Computed values

r2SCAN0 run on Gd4GaSbS9 [Aea2, orthorhombic] finished: volume per atom = 23 Å^3/atom [lab value: volume 22.16 Å³/atom (293 K, diffraction)]
MACE-MPA-0 (a learned potential that was trained on PBE), at its own relaxed structure and not DFT's run on B1 TiC finished: ΔHf = -0.8 eV per atom [lab value: formation enthalpy -184.1 kJ/mol (298.15 K, oxygen bomb calorimetry)]
revPBE+D3 run on mixed-valence perovskite CsAuBr3 finished: volume per atom = 35 Å^3/atom
MS2 run on 2MC-Sb5O7I finished: volume per atom = 19 Å^3/atom [lab value: volume 19.20 Å³/atom (diffraction)]